Calculated properties

## W2IrCu in Pmm2
PET-OMat-S (machine-learned potential) results
polycrystalline shear modulus in the Voigt-Reuss-Hill approximation: 94.87 GPa
E_Hill: 254.7 GPa
VRH Poisson's ratio: 0.342
longitudinal acoustic velocity (polycrystalline average): 4.738 km s⁻¹
vt (polycrystal): 2.321 km s⁻¹
Debye temperature (elastic): 316.8 K

## GeSi3O8 in Cmmm, (001) biaxial strain, ε = -0.5%
GGA-PBEsol results
a: 5.959 Å
unit-cell parameter b: 6.002 Å
unit-cell parameter c: 5.489 Å
density ρ: 4.819 g/cm3
mean NN distance: 1.784 Å
d_min(Ge–first shell): 1.861 Å

## Mg4S2SeTe in P3m1
MACE-MPA-0 (machine-learned potential) results
elastic stiffness c44: 13.78 GPa
VRH Poisson's ratio: 0.345
longitudinal acoustic velocity (polycrystalline average): 4.922 km s⁻¹
vt (polycrystal): 2.392 km s⁻¹
Debye temperature (elastic): 267.0 K

## magnesium metastannate in R32
rigid-ion Morse (force field) results
lowest zone-centre optic mode frequency (negative when imaginary): 182.1 cm-1

## SiSbAsO7 in P63
GGA-PBE results
a: 5.023 Å
unit-cell parameter c: 13.17 Å
density ρ: 3.888 g/cm3
mean NN distance: 1.764 Å
d_min(Si–first shell): 1.782 Å
largest Si–ligand distance in the first coordination shell: 1.821 Å

## rubidium bromide in P6_3/mmc
GGA-PBEsol results
volume per atom: 49.8 Å3/atom
measured: RbBr (Fm-3m): volume 40.65 Å³/atom (diffraction)

## Al3P2Sb in Imm2
GW (G₀W₀@PBE) results
calculated VBM–CBM gap: 1.46 eV

## Ge3C in P-4m2, (110) biaxial strain, ε = -1.2%
MACE-MPA-0 (machine-learned potential) results
volume per atom: 16.7 Å3/atom

## HfSiC2 in P-4m2
PET-OMat-S (machine-learned potential) results
volume per atom: 13.2 Å3/atom

## TaMn2 Laves phase, (10-10) biaxial strain, ε = -3%
GGA-PBE results
average DOS within approximately ±0.4 eV of the Fermi level: 1.348 states/eV per atom
highest spin magnetic moment among all atomic sites: 0.000 μB
DOS spin polarization near EF: 2.63 %

## Rb2HgF4 in I4/mmm
r²SCAN results
volume per atom: 20.7 Å3/atom

## InGaAl2Sb4 in Pmm2, at 3 GPa
GGA-PBEsol results
a: 4.339 Å
unit-cell parameter b: 8.697 Å
unit-cell parameter c: 6.104 Å
density ρ: 5.231 g/cm3
mean NN distance: 2.630 Å
d_min(Sb–first shell): 2.599 Å